DFT results

When Ba3Y2F12 (barium yttrium fluoride) [P4/mbm, #127] is calculated with HSE06, the theoretical band gap E_g is 9.40 eV. When K2Ce(PO4)2 [I41/amd, #141] is calculated with HSE06, the theoretical band gap E_g is 3.16 eV. When K2Ce(PO4)2 (P21/c) is measured, the band gap is 2.46 eV (optical absorption). When the Ba-Mn-Ga compound BaMnGa3 [Pm-3m, #221] is calculated with r²SCAN, the theoretical band gap E_g is 0.00 eV. When C7H5AlCl2O2 [P-1, #2] is calculated with r2SCAN+rVV10, the theoretical band gap E_g is 3.37 eV. When Cs3Bi3NpSe8 (cesium bismuth neptunium selenide) [R-3m, #166] is calculated with r2SCAN+rVV10, the theoretical band gap E_g is 1.25 eV. We ran HSE06 on γ-ZrP (Zr(H2PO4)(PO4)·2H2O) and found that its theoretical band gap E_g is 6.53 eV. When BaSb2F12 (barium hexafluoroantimonate) [P-1, #2] is calculated with HSE06, the theoretical band gap E_g is 7.38 eV. When PbBi2Nb2O9 [I4/mmm] is calculated with HSE06, the theoretical band gap E_g is 2.39 eV. Measurements on PbBi2Nb2O9 (Aurivillius, Cmc21) find a band gap of 2.88 eV (undoped, single-phase). We ran r²SCAN on Al5S8 (aluminum sulfide) [F-43m, #216] and found that its theoretical band gap E_g is 0.00 eV. When K3Ce2USe6 (potassium cerium uranium selenide) [C2/m, #12] is calculated with HSE06, the theoretical band gap E_g is 1.20 eV. We ran HSE06 on Rb3DyBi2Te6 [C2/m] (remark: 4f levels left out) and found that its theoretical band gap E_g is 2.25 eV. When CsBeCrTe3 (cesium beryllium chromium telluride) [Cmcm, #63] is calculated with r2SCAN+rVV10, the theoretical band gap E_g is 0.00 eV.